Within DFT-PBEsol, As3Mg2PSn2 in C2 is found to have a volume of 26.8 Å³/atom.

BBrMg2N2 in C2/c was studied in DFT (LDA), where its mean electronic relative permittivity equals 3.765 and its long-wavelength refractive index (mean over directions) equals 1.940.

Au2GeSiZn4 in P-6m2 was studied in DFT-PBEsol, where its volume equals 16.7 Å³/atom.

Measurements on AgK2Sb (C2221) find a volume of 33.97 Å³/atom (diffraction). Within DFT-HSE06, AgK2Sb in Cmcm is found to have a volume of 35.0 Å³/atom.

Within PET-OMat-S (machine-learned potential), C2HfNV2 in P3m1 (remark: without LO-TO splitting) is found to have a top optical phonon of 657 cm-1.

Lu2MgZn in Fm-3m was studied in DFT-HSE06, where its calculated band gap equals 0.00 eV.

BaSr3H4N4 in Imm2 was studied in DFT-r2SCAN, where its mean electron mass equals 0.34 m_e.

Within rev-vdW-DF2, ZrTiAg in I4mm is found to have a density of states within about 0.2 eV of the Fermi level of 0.757 states/eV per atom, a mean Fermi velocity of 3.125 10⁵ m/s, a shear modulus (Hill average) of 45.33 GPa, a Young's modulus (Hill average) of 119.9 GPa, an elastic constant C11 of 173.3 GPa and an elastic constant C12 of 60.02 GPa.